Computed values

monoclinic Lu2WO6 [P2/c] was studied in Boltzmann equation in r2SCAN, where its relative coherence contribution to the lattice thermal conductivity at 300 K (BTE, r2SCAN) equals 9.65 %, its lowest directional κ_L at 300 K (r2SCAN) equals 4.38 W/(m·K), its mean phonon Γ/ω at 300 K (r2SCAN BTE) equals 1.95 % and its BTE-calculated mean phonon thermal conductivity κ_ph at 300 K using the r²SCAN functional equals 5.10 W/(m·K).
tetragonal NaZn2GaTe4 [I-42m] was studied in Boltzmann equation in r2SCAN, where its relative coherence contribution to the lattice thermal conductivity at 300 K (BTE, r2SCAN) equals 3.81 %, its max-to-min anisotropy ratio of the phonon thermal conductivity at 300 K from r²SCAN BTE calculations equals 1.16, its lowest principal lattice thermal conductivity at 300 K from the phonon Boltzmann equation with r2SCAN force constants equals 1.93 W/(m·K), its mean phonon Γ/ω at 300 K (r2SCAN BTE) equals 1.75 % and its avg. lattice thermal conductivity (LTC) at 300 K with the r2SCAN meta-GGA equals 2.13 W/(m·K).
monoclinic copper zinc tin sulphide (Cu2ZnSnS4) [Pc] was studied in Boltzmann equation in r2SCAN, where its relative coherence contribution to the lattice thermal conductivity at 300 K (BTE, r2SCAN) equals 1.97 %, its max-to-min anisotropy ratio of the phonon thermal conductivity at 300 K from r²SCAN BTE calculations equals 1.13, its lowest principal lattice thermal conductivity at 300 K from the phonon Boltzmann equation with r2SCAN force constants equals 8.04 W/(m·K), its mean phonon Γ/ω at 300 K (r2SCAN BTE) equals 2.24 % and its avg. lattice thermal conductivity (LTC) at 300 K with the r2SCAN meta-GGA equals 8.49 W/(m·K). Experimentally, Cu2ZnSnS4 (I-4) has a thermal conductivity of 5.1 W/(m K) (single crystal, 295 K, 3-omega method).
Within Boltzmann equation in r2SCAN, cubic Dy3Cu3Sb4 [I-43d] is found to have a relative coherence contribution to the lattice thermal conductivity at 300 K (BTE, r2SCAN) of 9.29 %, a max-to-min anisotropy ratio of the phonon thermal conductivity at 300 K from r²SCAN BTE calculations of 1.00, a lowest principal lattice thermal conductivity at 300 K from the phonon Boltzmann equation with r2SCAN force constants of 2.13 W/(m·K), a mean phonon Γ/ω at 300 K (r2SCAN BTE) of 1.24 % and an avg. lattice thermal conductivity (LTC) at 300 K with the r2SCAN meta-GGA of 2.13 W/(m·K).